Computed values

Compound	Space group	System	Theory	Result	observed
ZrSn2N4	Pm	-	PBE	average distance from the Sn site to its 4 nearest neighbors 2.071 Å	-
NbTiSi₂	Immm	+0.5% biaxial strain parallel to (001)	PBE	volume 15.4 Å³ per atom	-
FeNi	R-3m	-	WC	net magnetization 1.60 μB per atom	FeNi (alloy, Fm-3m): saturation moment per atom 1.64 μB (magnetic induction)
AlIn₅N₆	P3m1	-	PBEsol	elastic stiffness c44 50.63 GPa; polycrystalline Poisson's ratio ν (Hill average) 0.322; Vickers hardness (empirical model) 8.736 GPa; longitudinal acoustic velocity (polycrystalline average) 5.831 km s⁻¹; transverse acoustic velocity vT in polycrystalline form 2.988 km s⁻¹; θD from the mean sound velocity 407.4 K	-
PbHgAu₂	P6̄m2	0.5 GPa	PET-OMat-S (machine-learned potential)	volume 25.2 Å³ per atom	-
zinc oxide (ZnO)	R3̄m	in the NiO lattice	PBEsol	elastic stiffness c44 109.0 GPa; polycrystalline Poisson's ratio ν (Hill average) 0.356; longitudinal acoustic velocity (polycrystalline average) 7.444 km s⁻¹; transverse acoustic velocity vT in polycrystalline form 3.515 km s⁻¹; θD from the mean sound velocity 571.7 K	unstrained ZnO (P63mc): Poisson's ratio 0.34, longitudinal speed of sound 5.96 km/s (Voigt-Reuss-Hill average of measured elastic constants), transverse speed of sound 2.945 km/s (300 K), Debye temperature 414 K (calorimetric, T→0 limit from published cryogenic heat capacities)
Bi₂MnSe₄	R3̄m	-	TPSS	maximum local spin moment 4.336 μ_B	Bi2MnSe4 (C2/m): ordered moment 3.45 μB (single crystal, for Mn, 4.2 K, single-crystal neutron diffraction)
WMoSe2Te2	P-6m2	+1% biaxial strain in the (0001) plane	PBE+D3(BJ)	volume 22.2 Å³ per atom	-